Crystal	Symmetry	Case	Theory	Remark	Result	experimental value
cobalt metal	-	(10$\bar{1}$0) thin film, thickness ~11 Å, Ru replacing the outermost Co atoms	DFT-PBE	-	net moment 1.4 μB per atom	-
thallium monochloride	Fm$\bar{3}$m	(001) surface plane, 13.1-Å-thick slab	PBE0@PBE	-	calculated smallest direct gap 4.619 eV	bulk TlCl (CsCl structure, Pm-3m): smallest direct gap 3.41 eV (4.2 K, X6+ to X6-)
ordered Al$_{0.5}$Ga$_{0.5}$Sb	P$\bar{4}$m2	-	DFT-PBE	-	density 4.687 g/cm³; mean distance to the nearest neighbour 2.695 Å; mean distance from Ga to its 4 nearest neighbours 2.694 Å; mean distance from Al to its 4 nearest neighbours 2.696 Å	-
cadmium dichloride	R$\bar{3}$m	ultrathin sheet, 2-layer slab	PBE+D4	-	calculated smallest direct gap 3.748 eV	bulk CdCl2 (R-3m): band gap 6.4 eV (single crystal, near-normal-incidence reflectance)
VMo3	Cmmm	-	DFT-PBEsol	-	density of states within about 0.2 eV of the Fermi level 0.548 states/eV per atom; mean Fermi velocity 6.078 10⁵ m/s; shear modulus (Hill average) 109.6 GPa; Young's modulus (Hill average) 288.3 GPa; Poisson's ratio (Hill average) 0.315; longitudinal speed of sound in a polycrystal 6.526 km/s	-
CdMnS2	R3m	-	DFT-PBE	not the ground state	net moment 1.2 μB per atom	-
Nb	-	(110) film, about 12 Å thick, with Ag for the outermost Nb	DFT-PBEsol	-	density of states within about 0.2 eV of the Fermi level 0.976 states/eV per atom	-
TiMoC	I-4m2	(100) surface, 4.2 Å film	DFT (LDA)	-	work function 4.3 eV	-
ordered K$_{4}$Zn$_{0.5}$Hg$_{0.5}$PAs	Pm	-	DFT-PBEsol	doubtful	hole mass (harmonic mean over directions) 2.078 m_e	-
MgZnO2	I41/amd	(001) surface, 8.5 Å film	SevenNet-l3i5 (machine-learned potential)	-	surface energy 0.7 J/m²	-
BeGeAs$_{2}$	R3m	Ga$_\text{Be}$, 1-in-7 replacement	DFT-PBE	-	lattice constant a 3.907 Å; lattice constant c 19.07 Å; mean distance from the doped site to its 4 nearest neighbours 2.491 Å; change in volume per atom 2.942 %	-
layered hexagonal AlN	P63/mmc	S substituting for N, 1 in 24	DFT (r2SCAN)	-	lattice constant a 3.328 Å; lattice constant c 4.178 Å; mean distance from the doped site to its 5 nearest neighbours 2.222 Å; change in volume per atom 3.493 %	-
ordered Mg$_{0.75}$Zn$_{0.25}$F$_{2}$	C2/m	-	DFT-PBE	doubtful: it includes the strain energy of another functional's geometry	energy of formation -3.2 eV per atom	-
skippenite (Bi$_{2}$Se$_{2}$Te)	R$\bar{3}$m	ultrathin sheet, 2-layer slab	HSE06@PBE	-	ionization potential 5.7 eV	-
Li2TaNbO6	R-3	W substituting for Ta, 1 in 4	DFT-PBEsol	doubtful	substitution energy 2.9 eV	-
Nb2O5	P21/m	-	PET-OMat-S+D3(BJ) (machine-learned potential)	-	volume 13 Å³ per atom	Nb2O5 (C2/c): volume 11.91 Å³/atom (diffraction)